* Si8C7Ge (Pm), +0.5% biaxial strain in the (001) plane: DFT-PBE cell volume per atom 11.7 Å³/atom
* SnSiO4 (Cmmm): SCAN cell volume per atom 9.8 Å³/atom
* W5GeSi9 (Fmm2), -3% biaxial strain in the (001) plane: DFT-PBE cell volume per atom 13.2 Å³/atom
* gold copper antimonide Au3Cu5Sb8 (P-3m1), -1% biaxial strain in the (0001) plane: DFT-PBEsol cell volume per atom 20.2 Å³/atom
* Mg4Sn3SiN8 (P3m1): PET-OMat-S (machine-learned potential) cell volume per atom 13.5 Å³/atom
* ruthenium vanadium tungsten oxide RuV2WO10 (Pmn2_1), +2% biaxial strain in the (001) plane: DFT-PBE cell volume per atom 16.1 Å³/atom
* beta-gallium nitride: Tersoff (force field) cell volume per atom 11.4 Å³/atom; vs measured: GaN (P63mc): volume = 11.52 Å³/atom (diffraction)
* Au2CuInSn4 (P2/m): DFT-PBEsol cell volume per atom 23.0 Å³/atom
* titanium zirconium oxide TiZr2O6 (C222): DFT (r2SCAN) cell volume per atom 23.3 Å³/atom
* α-iron: EAM (force field) cell volume per atom 11.8 Å³/atom; vs measured: volume = 11.70 Å³/atom (8 K, diffraction)
* 8H-SiC (P63mc), -1.5% uniaxial strain along [0001]: DFT (r2SCAN) cell volume per atom 10.2 Å³/atom; vs measured: unstrained SiC (8-layer polytype, P63mc): volume = 10.34 Å³/atom (diffraction)
* manganese nickel oxide Mn2NiO3 (P-3m1): DFT-PBEsol cell volume per atom 9.8 Å³/atom
* yttrium scandium aluminum nitride Y3Sc3AlN7 (R3m): DFT (LDA) cell volume per atom 11.8 Å³/atom
* silica (P3_121), +1.2% biaxial strain in the (0001) plane: DFT (r2SCAN) cell volume per atom 12.9 Å³/atom; vs measured: unstrained SiO2 (P3121): volume = 12.56 Å³/atom (diffraction)
* Hf3ZrCN3 (R3m), +1% uniaxial strain along [0001]: PET-OMat-S (machine-learned potential) cell volume per atom 12.1 Å³/atom
* Zn2Sb2O5 (P-3m1): rev-vdW-DF2 cell volume per atom 13.2 Å³/atom
* 3C-aluminum nitride: PET-OMat-S (machine-learned potential) cell volume per atom 10.7 Å³/atom; vs measured: AlN (P63mc): volume = 10.43 Å³/atom (diffraction)
* cubic antiperovskite Ca3SbN, +1% uniaxial strain along [110]: DFT-PBE cell volume per atom 23.4 Å³/atom; vs measured: unstrained Ca3SbN (Pm-3m): volume = 22.87 Å³/atom (diffraction)
* hafnon (hafnium silicate): r²SCAN+SOC cell volume per atom 10.8 Å³/atom; vs measured: volume = 10.73 Å³/atom (diffraction)
* barium strontium titanium oxide Ba2SrTi3O9 (Cmmm), at 4 GPa: DFT (r2SCAN) cell volume per atom 12.3 Å³/atom
* KAuC2N2 (R-3): MACE-MPA-0 (machine-learned potential) cell volume per atom 23.5 Å³/atom; vs measured: volume = 22.41 Å³/atom (diffraction)
* AgCuAl2 intermetallic (P4mm): rev-vdW-DF2 cell volume per atom 15.3 Å³/atom
* matlockite-type SrFCl (P4/nmm): PET-OMat-S (machine-learned potential) cell volume per atom 20.4 Å³/atom; vs measured: volume = 19.74 Å³/atom (diffraction)
* Ga3AlAs3Sb (Cm): PET-OMat-S+D3(BJ) (machine-learned potential) cell volume per atom 24.3 Å³/atom
* Hg2SeTe (P3m1): DFT-PBE cell volume per atom 34.6 Å³/atom
* LiAu3 intermetallic (I4/mmm), +1.5% biaxial strain in the (001) plane: DFT-PBE cell volume per atom 17.0 Å³/atom; vs measured: unstrained LiAu3 (Pm-3m): volume = 15.68 Å³/atom (diffraction)
* lanthanum chromium germanide LaCrGe3 (P6_3/mmc), -1.5% biaxial strain in the (10-10) plane: DFT-PBEsol cell volume per atom 18.0 Å³/atom; vs measured: unstrained LaCrGe3 (P63/mmc): volume = 19.20 Å³/atom (295 K, diffraction)
* β-copper pyrophosphate, -1% biaxial strain in the (100) plane: DFT-PBEsol (remark: not the ground state) cell volume per atom 10.9 Å³/atom; vs measured: unstrained Cu2P2O7 (C2/m): volume = 10.91 Å³/atom (diffraction)
* trigonal tellurium (P3_121): CHGNet 0.3.0+D3(BJ) (machine-learned potential) cell volume per atom 33.6 Å³/atom; vs measured: volume = 33.94 Å³/atom (diffraction)
* fcc ruthenium: r²SCAN+rVV10 cell volume per atom 13.5 Å³/atom; vs measured: Ru (P63/mmc): volume = 13.57 Å³/atom (diffraction)
* YSc2N3 (P-3m1): PET-OMat-S (machine-learned potential) cell volume per atom 12.6 Å³/atom
* HfZrSi2O8 (I-4m2): DFT-PBE cell volume per atom 11.1 Å³/atom